{"formula": "monoclinic Tl₂Se₂S", "sg": "P2₁/c", "xc": "hybrid DFT (HSE06)", "calculated least direct gap [eV]": 1.04, "calculated band gap with spin-orbit coupling [eV]": 0.87}
{"formula": "orthorhombic SrAg₂SnSe₄", "sg": "I222", "xc": "hybrid DFT (HSE06)", "calculated least direct gap [eV]": 1.02, "calculated band gap with spin-orbit coupling [eV]": 0.61}
{"formula": "tetragonal Cu₂ZnSiTe₄", "sg": "I-42m", "xc": "HSE06+D3", "calculated least direct gap [eV]": 1.30, "calculated band gap with spin-orbit coupling [eV]": 0.95, "density [g/cm³]": 5.95, "energy above competing phases [meV/atom]": -7, "experimental value": "band gap = 1.47 eV (tetragonal), band gap = 1.47 eV (stannite, 300 K, direct), density = 5.77 g/cm³ (stannite, 300 K, X-ray)"}
{"formula": "tetragonal ordered Ga₀.₇₅Al₀.₂₅P", "sg": "I-42m", "xc": "hybrid DFT (HSE06)", "calculated least direct gap [eV]": 2.31, "density [g/cm³]": 3.66, "energy above competing phases [meV/atom]": 4}
{"formula": "monoclinic Li₂Ba₂HfSe₅", "sg": "C2/m", "xc": "hybrid DFT (HSE06)", "calculated least direct gap [eV]": 1.93, "density [g/cm³]": 5.41}
{"formula": "2H-MoSe2", "sg": "P63/mmc", "xc": "hybrid DFT (HSE06)", "calculated least direct gap [eV]": 1.82, "calculated band gap with spin-orbit coupling [eV]": 1.37, "experimental value": "smallest direct gap = 1.42 eV (bulk), band gap = 1.1 eV (2H, indirect)"}
{"formula": "hexagonal BN", "xc": "hybrid DFT (HSE06)", "calculated least direct gap [eV]": 6.02, "experimental value": "BN (hexagonal (layered), P63/mmc): smallest direct gap = 6.42 eV (film, 300 K, photocurrent excitation spectroscopy)"}
{"formula": "monoclinic Ba₂SiTe₂S₂", "sg": "P2₁/m", "xc": "hybrid DFT (HSE06)", "calculated least direct gap [eV]": 2.55}